compound; symmetry; system; functional; rigidity modulus [GPa]; Young's modulus E [GPa]; experimental value
orthorhombic Na2Al3F11; No. 63; -; r2SCAN+rVV10; 30; 78; -
rhombohedral In2Po2Te; No. 160; -; r2SCAN+rVV10; 10; 27; -
orthorhombic Cr2RuO6; No. 65; -; DFT-PBE; 110; 284; -
tetragonal SrNi2Si2; No. 139; -; DFT-r2SCAN; 50; 121; -
rhombohedral Rb2BaMo2O8; No. 166; -; r2SCAN+rVV10; 17; 46; -
orthorhombic Ta3B4; No. 71; -; DFT-r2SCAN; 225; 542; -
TlScO2; R-3m; no spin; r2SCAN+rVV10; 51; 133; -
GdTiTaO6; P312; -; DFT-r2SCAN; 73.6; 192; -
monoclinic RbSbO2; No. 15; -; r2SCAN+rVV10; 17; 43; -
hexagonal CrRu3; No. 194; -; DFT-r2SCAN; 147; 366; -
cubic Cu3Sn; No. 221; -; DFT-r2SCAN; 46; 122; "Cu3Sn (Pmmn): shear modulus 46.7 GPa (ultrasonic pulse-echo); Cu3Sn (phase not stated): Young's modulus 134 GPa"
ThMgAl; I4/mmm; -; DFT-r2SCAN; 42.5; 105; -
trigonal CaEuSi4; No. 164; -; DFT-r2SCAN; 39; 97; -
C11b MoSi2; -; -; DFT-PBE; 180; 418; shear modulus 164.8 GPa (tetragonal, sample density 5.991 g/cm3, about 96% dense), Young's modulus 406.9 GPa (ceramic, sintered, about 5% porosity)
WMoNi4Ir2; P4/mmm; -; DFT-r2SCAN; 116; 308; -
VMoCr2Ge; R3m; -; DFT-r2SCAN; 116; 282; -